Simulation summary

According to GGA-PBEsol, Sn3TlY12 (P4/mmm) has a density of states within about 0.4 eV of the Fermi energy of 1.228 states/eV per atom.

According to optB88-vdW, Cr2Hf3In3 (Immm) (spin-paired calculation) has a density of states within about 0.4 eV of the Fermi energy of 1.136 states/eV per atom.

According to r2SCAN+rVV10, Co2InSr2 (Immm) (ferromagnetic (001) sheets with alternating magnetization) has a density of states within about 0.4 eV of the Fermi energy of 0.650 states/eV per atom, a largest local magnetic moment (spin contribution) of 1.904 μ_B and a relative energy (reference: run with ferromagnetic initial moments) of 9.59 meV per Co atom.

At the LAK level, ordered Hf2.5Ti0.5CN2 (C2/m) (under biaxial strain of +1.5% in the (001) plane) shows a density of states within about 0.4 eV of the Fermi energy of 0.275 states/eV per atom.

According to AM05, Co3NiIn12 (Amm2) has a density of states within about 0.4 eV of the Fermi energy of 0.477 states/eV per atom.

At the r2SCAN+SOC level, iron(III) phosphide (I4/mmm) shows a density of states within about 0.4 eV of the Fermi energy of 0.702 states/eV per atom, a largest local magnetic moment (spin contribution) of 2.361 μ_B and a largest absolute orbital contribution to an atom's magnetic moment of 0.032 μ_B. Measurements on FeP (orthorhombic MnP-type, Pnma) find an ordered moment of 0.4 μB (for Fe, neutron powder diffraction).

According to r2SCAN+rVV10, B2NP (P3m1) has a density of states within about 0.4 eV of the Fermi energy of 0.171 states/eV per atom.

At the r2SCAN+rVV10 level, Co3PtS4Se4 (C2/m) shows a density of states within about 0.4 eV of the Fermi energy of 0.540 states/eV per atom.

According to r2SCAN+rVV10, Ba3CrO9Ta2 (P-3m1) (under uniaxial strain of -1% in the [0001] direction) has a density of states within about 0.4 eV of the Fermi energy of 0.134 states/eV per atom, a DOS spin polarization near E_F of -70.86 %, a largest local magnetic moment (spin contribution) of 2.303 μ_B, an energy relative to the unstrained structure of 1.103 meV atom⁻¹ and a uniaxial tensile stress (negative in compression) of -2.724 GPa.

According to r²SCAN, C5STi6 (C2/m) (pressurized to 9 GPa) has a density of states within about 0.4 eV of the Fermi energy of 0.276 states/eV per atom.

At the r2SCAN-L level, CrZn (Pm-3m) shows a density of states within about 0.4 eV of the Fermi energy of 0.669 states/eV per atom and a largest local magnetic moment (spin contribution) of 3.492 μ_B.

At the r²SCAN level, C10H6Br2AgI4N2 (P-1) (remark: doubtful: a missing or small moment may come from starting with too little spin, or none) shows a density of states within about 0.4 eV of the Fermi energy of 0.114 states/eV per atom.

At the LAK level, ReS8Ta3 (P-6m2) (under biaxial strain of +1.5% in the (0001) plane) shows a density of states within about 0.4 eV of the Fermi energy of 0.569 states/eV per atom.

According to LDA, Sn2Pb11Si (R3m) has a density of states within about 0.4 eV of the Fermi energy of 0.284 states/eV per atom.

According to r²SCAN, FeIrNbNi (Pmmm) (↑↑↓ spin order) has a density of states within about 0.4 eV of the Fermi energy of 0.626 states/eV per atom, a DOS spin polarization near E_F of -11.17 % and a largest local magnetic moment (spin contribution) of 2.425 μ_B.

According to MS-PBEl, AsGeLa4Se2 (P2/m) has a density of states within about 0.4 eV of the Fermi energy of 0.314 states/eV per atom.

At the r²SCAN level, Ag2GeS3 (P1) shows a density of states within about 0.4 eV of the Fermi energy of 0.365 states/eV per atom.

At the rev-vdW-DF2 level, Bi2Ge3Se3Te3 (R3m) shows a density of states within about 0.4 eV of the Fermi energy of 0.220 states/eV per atom.

At the HSE level, Au3Cr (Pm-3m) (parallel spins) shows a density of states within about 0.4 eV of the Fermi energy of 0.224 states/eV per atom, a DOS spin polarization near E_F of -16.23 % and a largest local magnetic moment (spin contribution) of 4.002 μ_B.

At the BEEF-vdW level, In6S2Se3 (R-3m) shows a density of states within about 0.4 eV of the Fermi energy of 0.213 states/eV per atom.

According to r²SCAN, Lu3Fe2Co6Ni (R-3m) (on the lattice of Y3Fe2Co6Ni) has a density of states within about 0.4 eV of the Fermi energy of 0.812 states/eV per atom, a DOS spin polarization near E_F of -54.77 % and a largest local magnetic moment (spin contribution) of 2.815 μ_B.

According to GGA-PBEsol, Ga3SSe3 (R-3m) has a density of states within about 0.4 eV of the Fermi energy of 0.268 states/eV per atom, a G_H of 19.82 GPa, a polycrystalline Young's modulus (Hill) of 54.09 GPa, an elastic stiffness constant C11 of 96.77 GPa, an elastic stiffness constant C12 of 49.43 GPa and an elastic stiffness constant C13 of 48.65 GPa.

According to GGA-PBEsol, Fe8ZnZr3 (R3m) (moments aligned ferromagnetically) has a density of states within about 0.4 eV of the Fermi energy of 0.883 states/eV per atom, a DOS spin polarization near E_F of -10.55 % and a largest local magnetic moment (spin contribution) of 1.705 μ_B.

According to HSE06+D3(BJ), BiHf4Ni4Sb3 (Fmm2) has a density of states within about 0.4 eV of the Fermi energy of 0.444 states/eV per atom.